| formula | space group | case | functional | remark | result | experimental value |
|---|---|---|---|---|---|---|
| Y2Fe15Ga2 | R-3m, rhombohedral | - | PBE | - | net magnetic moment 1.48 μB per atom | - |
| Ta5Pt3Si8 | Pm, monoclinic | - | rev-vdW-DF2 | - | density of states within about 0.4 eV of the Fermi level 0.397 states/eV per atom | - |
| KNaMgF4 | I4mm, tetragonal | -1.2% biaxial strain in the (001) plane | revPBE+D3(BJ) | - | mean electron effective mass 0.58 electron masses | - |
| full-Heusler MnNi2Sn | - | +1% uniaxial strain along [110] | PBEsol | - | volume 13.3 Å³ per atom | unstrained MnNi2Sn (Fm-3m): volume 13.91 Å³/atom (diffraction) |
| FeVO4 | Cmmm | - | PBEsol | - | density of states within about 0.2 eV of the Fermi level 0.689 states/eV per atom; spin polarisation near the Fermi level -67.05 %; largest spin moment on one atom 1.343 μB | FeVO4 (P-1): ordered moment 4.51 μB (for Fe, the largest of three sites, along the ellipse's major axis, at 2 K, by neutron diffraction) |
| Cs2HgSe | Pm-3m, cubic | - | PBE | - | energy relative to the Fm-3m order 57.76 meV/atom | - |
| InGaAlSb3 | P3m1, trigonal | - | PBEsol | - | lowest optical phonon at the zone centre (negative if imaginary) 32.98 cm⁻¹ | - |
| ordered Ti0.25Hf0.75O2 | C2/m, monoclinic | - | MS2 | - | calculated band gap 2.79 eV | - |
| rocksalt SiC | - | - | PBE | - | density 3.983 g/cm³; mean distance to the nearest neighbour 2.029 Å; lattice constant a 4.059 Å; shortest distance from Si to another atom 2.029 Å | SiC (4-layer polytype, P63mc): density 3.19 g/cm³ (ceramic, sintered, mixed 4H/6H, powder with 0.22 wt% O) |
| HfCu3O4 | P2/m, monoclinic | at 1.5 GPa | PBEsol | - | volume 12.0 Å³ per atom | - |
| PbMnTe2 | C2/m, monoclinic | - | MACE-MPA-0 (machine-learned potential) | - | shear modulus (Hill average) 18.91 GPa; Young's modulus (Hill average) 49.72 GPa; highest zone-centre vibration of the computed cell 128.6 cm⁻¹; Poisson's ratio (Hill average) 0.315; longitudinal speed of sound in a polycrystal 3.113 km/s; transverse speed of sound in a polycrystal 1.619 km/s | - |
| NaSn2As2 | R-3m, rhombohedral | at 3 GPa | PBEsol | - | lattice constant a 3.943 Å; lattice constant c 26.48 Å; density 5.732 g/cm³; mean distance to the nearest neighbour 2.720 Å; shortest distance from Na to its first shell of neighbours 2.963 Å; longest distance from Na to its first shell of neighbours 2.963 Å | NaSn2As2 (trigonal layered, SnAs bilayers, R-3m) at ambient pressure: a = 4.004, c = 27.594 Å (hexagonal setting, powder XRD) |
| SnSb2Se2Te2 | R-3m, rhombohedral | - | PET-OMat-S (machine-learned potential) | - | bulk modulus 47 GPa | - |
| monoclinic HfO2 | - | - | PET-OMAD-S (machine-learned potential) | - | volume 11.3 Å³ per atom | volume 11.53 Å³/atom (diffraction) |
| Mg3SSeTe | P3m1 | - | PBEsol | - | lowest optical phonon at the zone centre (negative if imaginary) 22.60 cm⁻¹; mean electronic relative permittivity 4.977; long-wavelength refractive index (mean over directions) 2.231 | - |
| GaBPSb | R3m | - | PBE | - | lattice constant a 3.806 Å; lattice constant c 18.82 Å; density 4.922 g/cm³; mean distance to the nearest neighbour 2.155 Å | - |
| SiSSe | P3m1, trigonal | on the lattice of GeSSe | MACE-MPA-0+D3(BJ) (machine-learned potential) | - | elastic constant C44 6.30 GPa; Poisson's ratio (Hill average) 0.244 | - |
| GaAlN2 | P3m1 | +3% biaxial strain in the (0001) plane | PBEsol | - | strain normal to the (0001) plane -1.600 % | - |
| Sc3InAlN5 | Imm2, orthorhombic | +1.5% biaxial strain in the (001) plane | PBE | - | energy relative to the unstrained cell 6.539 meV/atom; mean in-plane stress, positive in tension 6.270 GPa | - |
| Ag3Sb | Pmm2, orthorhombic | +1.6% uniaxial strain along [100] | WC | - | density of states within about 0.2 eV of the Fermi level 0.292 states/eV per atom; mean Fermi velocity 8.905 10⁵ m/s | - |
| ordered In0.5Ga0.5P | Pmn2_1, orthorhombic | -2.25% biaxial strain in the (001) plane, other dimensions held | r2SCAN | - | lowest optical phonon at the zone centre (negative if imaginary) 60.80 cm⁻¹; mean electronic relative permittivity 9.347; long-wavelength refractive index (mean over directions) 3.057 | - |
| ordered Al0.75Ga0.25Bi | P-43m, cubic | +1% biaxial strain in the (001) plane, other dimensions held | HSEsol | - | calculated smallest direct gap 0.169 eV | - |
| Eu2Rh3Zn2Al7 | Cmcm, orthorhombic | - | PBE+U | - | net magnetic moment 1.02 μB per atom | - |
| SnSi2C3 | I-4m2 | - | PET-OMat-S (machine-learned potential) | - | shear modulus (Hill average) 134.9 GPa; Young's modulus (Hill average) 321.7 GPa; elastic constant C11 387.4 GPa; elastic constant C12 26.34 GPa; elastic constant C13 109.7 GPa; elastic constant C33 299.8 GPa | - |
| ScTaO4 | Pnc2 | - | HSE06 | - | calculated smallest direct gap 5.233 eV | - |
| PtSSe | - | two-dimensional structure | PBE | doubtful | electron affinity 4.87 eV | - |
| wurtzite AlSb | P6_3mc, hexagonal | - | PBE+D3(BJ) | - | volume 29.0 Å³ per atom | AlSb (F-43m): volume 28.86 Å³/atom (diffraction) |
| ordered Al0.75In0.25 | I4/mmm, tetragonal | - | PBEsol | - | lowest optical phonon at the zone centre (negative if imaginary) 126.1 cm⁻¹ | - |
| zinc-blende GaN | F-43m | - | MS2 | - | volume 11.1 Å³ per atom | GaN (P63mc): volume 11.52 Å³/atom (diffraction) |
| Pb2HfTiO6 | Pmm2, orthorhombic | - | LDA | - | calculated smallest direct gap 2.312 eV | - |
| Ca2CuO3 | Immm, orthorhombic | +2.4% shear strain between [001] and [100] | PBEsol | - | density of states within about 0.2 eV of the Fermi level 0.117 states/eV per atom; energy relative to the unstrained cell 1.059 meV/atom; shear stress 1.145 GPa | - |
| CaS3 | Pmm2, orthorhombic | - | PET-OMat-S (machine-learned potential) | - | lowest optical phonon at the zone centre (negative if imaginary) -57.73 cm⁻¹ | - |